Calculated properties

1. tetragonal Cu5Ni3 (space group P4mm): PBEsol E_f 0.02 eV/atom
2. VPd5 (space group Cmmm), -2.4% biaxial strain in the (100) plane: r2SCAN spin polarisation of the electronic states near the Fermi level 47.32 %, largest atomic spin magnetic moment 1.507 Bohr magnetons, total energy per atom referenced to zero strain 10.75 meV per atom, average in-plane normal stress (+ tensile, − compressive) -5.244 GPa
3. monoclinic Mg3P2 (space group C2/m), (001) biaxial strain, ε = -2.4%: PBEsol atomic volume 19.1 Å^3/atom; vs measured: unstrained Mg3P2 (Pn-3m): volume 20.75 Å³/atom (diffraction)
4. tetragonal As2MgO6 (space group P-421m): PBEsol (remark: doubtful: two programs disagree under PBEsol) E_f -1.55 eV/atom
5. Kr (space group Fm-3m): HSEsol computed E_gap 8.62 eV; vs measured: Kr (solid): band gap 11.6 eV (between occupied and unoccupied single-particle bands)
6. monoclinic AlMg (space group C2/m), cell parameters taken from MgGa: r2SCAN (remark: doubtful) average v_F 10.87 10⁵ m/s
7. hexagonal S2Si (space group P63/mmc): LDA electronic density of states near the Fermi level (within about 0.2 eV) 0.174 states/eV per atom, relative energy vs. the P6322 polymorph 169.5 meV per atom
8. Hf5W4 (space group I4/mmm): r2SCAN atomic volume 19.0 Å^3/atom
9. trigonal Se10Sn2TiZr2 (space group P3m1): HSE06 computed direct band gap 1.062 eV
10. monoclinic KO6Zr3 (space group Cm): SCAN (remark: doubtful: it includes the strain energy of another functional's geometry) E_f -3.28 eV/atom
11. Ag2TeBr6 (space group R-3), R3 order with 67% unlike pairs: r2SCAN+D3(BJ) atomic volume 29.2 Å^3/atom
12. hexagonal Ge6Ir6U (space group P6/mmm): PBEsol+SOC (remark: not the ground state) net magnetization 0.12 μB per atom
13. orthorhombic As3Co2Fe2PPd4 (space group Fmm2): HSEsol electronic density of states near the Fermi level (within about 0.4 eV) 0.383 states/eV per atom
14. tetragonal CrNb2V (space group P4/mmm): HSE06 min. optical phonon freq. at Γ (imag. as negative) 110.5 cm-1
15. Hf6RuRh (space group I4/mmm): HSE06 E_f -0.44 eV/atom
16. tetragonal B2Ga3P2Sb3 (space group I-4m2): r2SCAN density 5.199 g/cm3, average nearest-neighbor distance 2.326 Å, cell parameter a 3.858 Å, cell parameter along the c axis 28.23 Å, average distance from the B site to its 4 nearest neighbors 2.257 Å
17. rhombohedral BiCs2I6In (space group R3): PBEsol (remark: doubtful: the cell's symmetry or starting geometry may have kept it from a lower structure) harmonic average of the effective mass of holes over crystal directions 0.056 mₑ
18. trigonal Al3Ca3O14SbSn2 (space group P321): HSE06 density 4.391 g/cm3, average nearest-neighbor distance 1.901 Å, cell parameter a 8.223 Å, cell parameter along the c axis 5.065 Å, average distance from the Sb site to its 6 nearest neighbors 1.995 Å
19. monoclinic C8H4N2O2 (space group P21/c): LDA electron effective mass m* 3.00 mₑ
20. triclinic C30H12O4 (space group P-1), P = 8 GPa: r2SCAN+D3(BJ) harmonic average of the effective mass of holes over crystal directions 0.906 mₑ
21. cubic Cl3CsGa (space group Pm-3m): PBEsol electronic density of states near the Fermi level (within about 0.2 eV) 0.175 states/eV per atom
22. cubic Li9NSe3 (space group Pm-3m): r2SCAN atomic volume 14.1 Å^3/atom
23. monoclinic AuKSe2Te (space group C2/c): PET-OMat-S+D3(BJ) (machine-learned potential) B_0 25 GPa
24. tetragonal FrRb2TaTe4 (space group I-42m): SOGGA11 electron effective mass m* 0.96 mₑ